## lithium titanium nitride LiTi$_{3}$N$_{4}$ (Pm$\bar{3}$m, No. 221), spin-orbit: if heavy
phonons alone in r2SCAN, at 300 K results
phonon-limited resistivity at 300 K in r2SCAN, with any correction for spin-orbit coupling: 23.76 μΩ cm
mean free path of electrons at 300 K in r2SCAN, with any correction for spin-orbit coupling: 7.0 nm

## niobium rhenium sulfide NbReS$_{4}$ (Pmma, No. 51), temperature: 300
Boltzmann equation in the hybrid HSE06+D3 results
mean lattice thermal conductivity at 300 K by the Boltzmann equation in HSE06: 63.85 W/(m K)
lattice thermal conductivity in its worst direction at 300 K by the Boltzmann equation in HSE06: 7.16 W/(m K)
ratio of the best direction's lattice thermal conductivity to the worst's at 300 K by the Boltzmann equation in HSE06: 14.82
mean width of the phonons, as a share of their frequency, at 300 K by the Boltzmann equation in HSE06: 0.16 %
share of the lattice thermal conductivity that is tunnelling between modes at 300 K by the Boltzmann equation in HSE06: 0.09 %

## LiScNiGa intermetallic (F$\bar{4}$3m, No. 216), spin-orbit: if heavy
r²SCAN results
resistivity at 300 K of a square wire 8 nm wide in r2SCAN, with any correction for spin-orbit coupling: 58.3 μΩ cm

## TiSn7O16 (Immm)
r2SCANh results
computed band gap with spin-orbit coupling: 3.35 eV
density: 6.68 g/cm³
energy above competing phases: 15 meV/atom

## ZnBe$_{4}$Te$_{4}$Se (R3m, No. 160), temperature: 300
Boltzmann equation in r2SCAN results
mean lattice thermal conductivity in r2SCAN at 300 K: 28.1 W/(m K)
lattice thermal conductivity in its worst direction at 300 K by the Boltzmann equation in r2SCAN: 16.97 W/(m K)
ratio of the best direction's lattice thermal conductivity to the worst's at 300 K by the Boltzmann equation in r2SCAN: 1.99
mean width of the phonons, as a share of their frequency, at 300 K by the Boltzmann equation in r2SCAN: 0.40 %

## gallium aluminum fluoride GaAlF$_{6}$ (P312, No. 149)
r²SCAN results
computed band gap: 7.2 eV

## yttrium ruthenium silicide YRuSi$_{3}$ (I4mm, No. 107)
isotropic Eliashberg theory in PBEsol results
superconducting temperature by isotropic Eliashberg theory: 2.0 K

## cesium magnesium zinc telluride Cs$_{8}$Mg$_{3}$Zn$_{9}$Te$_{16}$ (P2, No. 3)
r²SCAN results
volume: 36 Å³/atom

## potassium lithium telluride K$_{8}$LiTe (R3m, No. 160)
r²SCAN results
density: 1.18 g/cm³
energy above competing phases: 32 meV/atom
cohesive energy: 1.41 eV/atom
states at Fermi level: 0.56 per eV per atom

## silver gold oxide AgAuO$_{3}$ (C2, No. 5)
r2SCAN+rVV10 results
density: 9.27 g/cm³
energy above competing phases: 70 meV/atom
cohesive energy: 3.24 eV/atom

## tetragonal TiSnO$_{3}$
r²SCAN results
magnetic moment: 0.0 μB/atom

## wurtzite InN (P63mc), temperature: 300, grain: 20
r2SCAN+rVV10 results
remark: without scattering by electrons
lattice thermal conductivity in its best direction at 300 K by the Boltzmann equation in r2SCAN: 126.51 W/(m K)
mean lattice thermal conductivity with one isotope of each element at 300 K by the Boltzmann equation in r2SCAN: 119.11 W/(m K)
lattice thermal conductivity along a at 300 K by the Boltzmann equation in r2SCAN: 113.36 W/(m K)
lattice thermal conductivity along b at 300 K by the Boltzmann equation in r2SCAN: 113.36 W/(m K)
lattice thermal conductivity along c at 300 K by the Boltzmann equation in r2SCAN: 126.51 W/(m K)
experimental value: thermal conductivity = 120 W/(m K) (295 K), thermal conductivity = 1 W/(cm K) (wurtzite, 300 K)

## WMo(BO3)2 (R-3), temperature: 300
r2SCAN+U results
share of the heat-carrying phonons' scattering that is by four-phonon collisions at 300 K by the Boltzmann equation in r2SCAN+U: 3.0 %
free path beyond which half of the heat is carried at 300 K by the Boltzmann equation in r2SCAN+U: 107.3 nm

## bismuth nickel oxide BiNiO$_{4}$ (I4$_{1}$md, No. 109)
r2SCAN+U results
volume: 12 Å³/atom

## Li$_{2}$MgMo$_{6}$CN$_{8}$ (R3m, No. 160)
r²SCAN results
logarithmic mean energy of the phonons that couple in r2SCAN: 36.6 meV
product of λ and the phonons' mean square energy in r2SCAN: 683 meV²

## gallium aluminum oxide Ga$_{2}$Al$_{3}$O$_{8}$ (C2/m, No. 12)
r²SCAN results
magnetic moment: 0.1 μB/atom

## Ca3Sc2S5 (P63/mmc)
r2SCAN+rVV10 results
volume: 21 Å³/atom

## silver copper oxide Ag$_{2}$CuO$_{4}$ (Pc, No. 7)
r2SCAN+U results
formation energy: -0.3 eV/atom

## silver zinc tin sulfide Ag$_{2}$ZnSnS$_{4}$ (I$\bar{4}$2m, No. 121)
r2SCAN+rVV10 results
bulk modulus: 65 GPa

## sodium calcium lanthanum telluride Na$_{6}$CaLaTe$_{2}$ (P4/nmm, No. 129), (110) face
r²SCAN results
work function: 2.8 eV

## Fe$_{3}$Ag$_{3}$Zn$_{2}$ intermetallic (P4/mmm, No. 123), double counting: fixed, bands: r2scan, kelvin: 600
r2SCAN+DMFT at 600 K with a fixed double counting, paramagnetic, with an assumed rate for phonons results
paramagnet's resistivity at 600 K by DMFT: 82 μΩ cm
paramagnet's Seebeck coefficient at 600 K by DMFT: 1 μV/K

## LiAlSi7As2 (P-3m1)
HSE06 results
remark: without scattering by electrons; metallic, and in good metals electrons carry most of the heat; the lattice part leaves out scattering by electrons, so may be too high
lattice thermal conductivity along a at 300 K by the Boltzmann equation in HSE06: 31.64 W/(m K)
lattice thermal conductivity along b at 300 K by the Boltzmann equation in HSE06: 31.64 W/(m K)
lattice thermal conductivity along c at 300 K by the Boltzmann equation in HSE06: 3.42 W/(m K)
mean lattice thermal conductivity with one isotope of each element at 300 K by the Boltzmann equation in HSE06: 23.03 W/(m K)
lattice thermal conductivity in its best direction at 300 K by the Boltzmann equation in HSE06: 31.64 W/(m K)

## Na$_{4}$Sr(CN$_{2}$)$_{3}$ (Im$\bar{3}$m, No. 229)
r²SCAN results
formation energy: -0.7 eV/atom

## bismuth scandium oxide BiScO$_{3}$ (R3c, No. 161)
r2SCAN+rVV10 results
density: 7.40 g/cm³
energy above competing phases: 21 meV/atom
cohesive energy: 5.67 eV/atom